DFT results

zinc-blende cadmium monosulfide, +2.4% biaxial strain in the (001) plane by PET-OMAD-S (machine-learned potential) -> mean phonon thermal conductivity κ<sub>ph</sub> at a temperature of 300 K 17.92 W/m·K, 300 K lattice thermal conductivity (LTC) transverse to the c axis 18.61 W/m·K, lattice thermal conductivity κ<sub>L</sub> along c at 300 K 16.53 W/m·K, average lattice thermal conductivity of the isotopically pure crystal at 300 K 18.90 W/m·K [measured: unstrained CdS (P63mc): thermal conductivity 20 W/(m K) (283 K, handbook value); unstrained CdS (greenockite, P63mc): thermal conductivity 14 W/(m K) (in the basal plane); unstrained CdS (wurtzite, P63mc): thermal conductivity 0.2 W/(cm K), or 20 W/(m K) (along c)]
AlBAs2 (space group P-4m2) by PET-OMat-S+D3(BJ) (machine-learned potential) -> mean phonon thermal conductivity κ<sub>ph</sub> at a temperature of 300 K 78.12 W/m·K, 300 K lattice thermal conductivity (LTC) transverse to the c axis 81.81 W/m·K, lattice thermal conductivity κ<sub>L</sub> along c at 300 K 70.75 W/m·K, average lattice thermal conductivity of the isotopically pure crystal at 300 K 79.09 W/m·K
Sc<sub>2</sub>AlN<sub>3</sub> (space group P-3m1) by PET-OMat-S (machine-learned potential) -> mean phonon thermal conductivity κ<sub>ph</sub> at a temperature of 300 K 17.25 W/m·K, 300 K lattice thermal conductivity (LTC) transverse to the c axis 17.22 W/m·K, lattice thermal conductivity κ<sub>L</sub> along c at 300 K 17.31 W/m·K, average lattice thermal conductivity of the isotopically pure crystal at 300 K 17.25 W/m·K
rock-salt lithium chloride, at 2 GPa by DFT (PBEsol) (remark: doubtful) -> mean phonon thermal conductivity κ<sub>ph</sub> at a temperature of 300 K 7.393 W/m·K, average lattice thermal conductivity of the isotopically pure crystal at 300 K 7.620 W/m·K
GaAlAs<sub>2</sub> (space group P3m1) by PET-OMAD-S (machine-learned potential) -> mean phonon thermal conductivity κ<sub>ph</sub> at a temperature of 300 K 30.06 W/m·K, 300 K lattice thermal conductivity (LTC) transverse to the c axis 32.45 W/m·K, lattice thermal conductivity κ<sub>L</sub> along c at 300 K 25.28 W/m·K, average lattice thermal conductivity of the isotopically pure crystal at 300 K 30.45 W/m·K [measured: Al0.5Ga0.5As (alloy, F-43m): thermal conductivity 11 W/(m K) (alloy)]
Al<sub>2</sub>PSb (space group P3m1), at 2 GPa by PET-MAD-S 1.6 (machine-learned potential) -> mean phonon thermal conductivity κ<sub>ph</sub> at a temperature of 300 K 31.32 W/m·K, 300 K lattice thermal conductivity (LTC) transverse to the c axis 34.29 W/m·K, lattice thermal conductivity κ<sub>L</sub> along c at 300 K 25.37 W/m·K, average lattice thermal conductivity of the isotopically pure crystal at 300 K 31.84 W/m·K
zircon-type ZrSiO<sub>4</sub> by DFT (PBEsol) -> mean phonon thermal conductivity κ<sub>ph</sub> at a temperature of 300 K 20.33 W/m·K, 300 K lattice thermal conductivity (LTC) transverse to the c axis 19.21 W/m·K, lattice thermal conductivity κ<sub>L</sub> along c at 300 K 22.57 W/m·K, average lattice thermal conductivity of the isotopically pure crystal at 300 K 20.69 W/m·K [measured: thermal conductivity 5.02 W/(m K) (zircon, ceramic, 298 K), thermal conductivity 0.0401 W/(cm K) (zircon, single crystal, in the basal plane, 318.7 K, natural crystal with some impurity), thermal conductivity 4.05 W/(m K) (zircon, single crystal, along c, 311 K, natural mineral, high vacuum apparatus)]
rutile magnesium difluoride, at 2 GPa by PET-OMat-S (machine-learned potential) -> mean phonon thermal conductivity κ<sub>ph</sub> at a temperature of 300 K 19.50 W/m·K, 300 K lattice thermal conductivity (LTC) transverse to the c axis 16.26 W/m·K, lattice thermal conductivity κ<sub>L</sub> along c at 300 K 26.00 W/m·K, average lattice thermal conductivity of the isotopically pure crystal at 300 K 19.78 W/m·K [measured: MgF2 (P42/mnm) at ambient pressure: thermal conductivity 14.7 W/(m K) (ceramic, 300 K, hot pressed), thermal conductivity 21 W/(m K) (single crystal, in the basal plane), thermal conductivity 0.21 W/(cm K) (single crystal, along c, at 273 or 293 K)]